Simulation summary

We ran DFT (PBEsol) on CoGe$_{3}$Sr [I4mm] (compare: mixture) and found that its volume calculated with the PBEsol functional is 18.35 A^3/atom and its PBEsol formation enthalpy ΔH$_{f}$ at 0 K is -0.475 eV per atom. We ran DFT (r2SCAN) on the (1 0 1) surface plane of C49-Si$_{2}$Ti and found that its WF is 4.24 eV. In the lab, Si2Ti (Fddd) shows a work function of 4 eV. We ran r2SCAN+rVV10 on Au$_{2}$Mg [I4/mmm] and found that its modulus of rigidity (G) is 22 GPa and its Young's modulus of elasticity is 63 GPa. We ran Boltzmann equation in r2SCAN+rVV10 on SeSi$_{2}$ [Cmcm] and found that its off-diagonal fraction κ$_{OD}$/κ$_{L}$ at 300 K (BTE, r2SCAN) is 0.26 % and its average frequency-normalised phonon broadening at 300 K from r2SCAN including dispersion interactions is 0.6 %. We ran DFT (r2SCAN) on SrAl2O4 [P21] and found that its theoretical min. direct gap is 5.00 eV. Experimentally, SrAl2O4 (P21) has an optical gap of 6.5 eV (onset of fundamental absorption in VUV spectra). We ran hybrid DFT (HSE06) on Sc2V3O8 [Cmc21] and found that its theoretical min. direct gap is 1.61 eV. When CaO$_{4}$Sr [C2] is calculated with r2SCAN's bands fitted to HSE06's (with spin-orbit coupling), the bandgap of the input band structure (HSE06 with SOC) is 5.12 eV. When P$_{2}$Rh$_{5}$Th [Immm] is calculated with r2SCAN, Reuss's bound at 300 K, the r2SCAN-calculated K$_{Reuss}$ at 300 K is 202.3 GPa. We ran PBE0 on Ca2Cu2HfS5 [C2/m] and found that its high-frequency dielectric constant is 6.34, its lowest zone-centre optical mode frequency is 45 cm^-1 and its top of the phonon spectrum at Γ with the LO–TO correction applied is 343 cm^-1. When Ir$_{3}$Ti$_{4}$ [P$\bar{1}$] is calculated with DFT (r2SCAN), the current spin polarisation (positive for majority spin) is 0.00 %, the smallest unscreened plasma frequency for any polarisation direction is 2.40 eV, the highest Drude plasma frequency along any direction is 2.81 eV, the ρ × λ is 22.1 10⁻¹⁶ Ω m², the ρλ figure of merit along the optimum axis is 19.5 10⁻¹⁶ Ω m² and the ρλ figure of merit along the least favorable axis is 24.6 10⁻¹⁶ Ω m². We ran DFT (r2SCAN) on O$_{9}$S$_{2}$Zn$_{3}$ [P2$_{1}$/m] and found that its ε$_{elec}$ from r2SCAN is 2.84. When B$_{2}$MoNi [Pnma] is calculated with DFT (PBEsol), the logarithmic average phonon frequency ω$_{log}$ is 26.5 meV and the λ × mean-squared phonon energy is 366 meV². We ran r2SCAN+rVV10 on rocksalt MgO and found that its magnetic moment per atom is 0.00 Bohr magnetons per atom. We ran r2SCAN+rVV10 on the (11$\bar{2}$0) surface plane of AsInSeZn [R3m] and found that its IP is 5.41 eV. When CaHg$_{2}$SSe$_{2}$ [Cmc2$_{1}$] is calculated with r2SCAN+rVV10, the volumetric mass density is 5.90 g/cc, the E$_{compound}$ − E$_{competing}$ phases is 179 meV/atom and the cohesive energy E$_{c}$ is 2.85 eV per atom. When O$_{8}$ScSe$_{2}$V [P2$_{1}$/c] is calculated with r2SCAN's bands fitted to HSE06's (with spin-orbit coupling), the bandgap of the input band structure (HSE06 with SOC) is 4.06 eV.